DFT results

Q: What does PET-OMAD-S (machine-learned potential) give for CsZn4As3 (space group P4/mmm)?
A: The atomic volume is 22.5 A^3/atom.
Experiment gives CsZn4As3 (P4/mmm) a volume of 23.08 Å³/atom (200 K, diffraction).

Q: What does DFT (r2SCAN) give for TiNbGe2 (space group Cmmm) (-0.5% (001) biaxial strain)?
A: The atomic volume is 16.3 A^3/atom.

Task: estimate the DFT (r2SCAN) result for Cs2AgMn3F12 (space group R-3m).
Answer: net spin moment 0.67 μB per atom

Q: What does Stillinger-Weber (force field) give for Cd3HgTe4 (space group Cm) (+1% biaxial strain in the (100) plane)?
A: The elastic strain energy is 1.623 meV/atom and the average in-plane normal stress (+ tensile, − compressive) is 0.755 GPa.